{"formula": "HfTiWC2", "sg": "R3m, no. 160", "xc": "PBEsol", "formation enthalpy [eV per atom]": -0.7}
{"formula": "LiAg2Si", "sg": "Fm-3m, no. 225", "xc": "WC", "D(E) averaged from about 0.2 eV below to about 0.2 eV above EF [states/eV per atom]": 0.237, "average electron speed at the Fermi level [10⁵ m/s]": 11.11}
{"formula": "ordered Mg0.5Cd0.5S", "sg": "P-4m2, no. 115", "case": "under biaxial strain of +1% in the (001) plane", "xc": "PBEsol", "min. optical phonon freq. at Γ (imag. as negative) [1/cm]": 82.52, "isotropic average of the lattice thermal conductivity tensor at 300 K [W/(m·K)]": 11.32, "κ_lat ⊥ c at 300 K [W/(m·K)]": 12.41, "lattice thermal conductivity κL along c at 300 K [W/(m·K)]": 9.129, "Tr(κL)/3 at 300 K with zero isotopic mass variance [W/(m·K)]": 11.66}
{"formula": "rocksalt TiC", "sg": "Fm-3m, no. 225", "case": "under 6 GPa", "xc": "MS2", "D(E) averaged from about 0.2 eV below to about 0.2 eV above EF [states/eV per atom]": 0.129}
{"formula": "Al3PSb2", "sg": "I-4m2", "xc": "revPBE", "calculated direct band gap [eV]": 0.894}
{"formula": "ordered Hf0.25Zr0.75N", "sg": "P-6m2, no. 187", "xc": "PET-OMAD-S (machine-learned potential)", "Hill-averaged shear modulus GH [GPa]": 146.7, "E_Hill [GPa]": 363.0, "second-order elastic constant C11 [GPa]": 433.0, "second-order elastic constant C12 [GPa]": 145.9, "second-order elastic constant C13 [GPa]": 115.3, "second-order elastic constant C33 [GPa]": 453.1}
{"formula": "NbTiN2", "sg": "R3m, no. 160", "xc": "PBEsol", "Debye temperature derived from elastic moduli [K]": 491.3}
{"formula": "Rb2SiF6", "sg": "Fm-3m, no. 225", "case": "fixed K2SiF6 cell", "xc": "PBEsol", "calculated direct band gap [eV]": 7.855}
{"formula": "lonsdaleite Si", "case": "under 4 GPa", "xc": "WC", "remark": "doubtful: the gap is so narrow that the bands may be inverted", "hole effective mass (harmonic mean over directions) [mₑ]": 0.272, "observed": "Si (phase not stated) at ambient pressure: hole mass = 0.16 m_e (lowest hole mass)"}
{"formula": "magnesite (MgCO3)", "xc": "PET-MAD-S 1.6 (machine-learned potential)", "atomic volume [Å3/atom]": 9, "observed": "volume = 9.29 Å³/atom (diffraction)"}
{"formula": "Al4PSb3", "sg": "R3m", "case": "on the lattice of Al4PAs3", "xc": "PBEsol", "D(E) averaged from about 0.2 eV below to about 0.2 eV above EF [states/eV per atom]": 0.055}
{"formula": "ordered Zr0.25Ti0.75N", "sg": "P4/mmm, no. 123", "xc": "PBEsol", "formation enthalpy [eV per atom]": -1.9}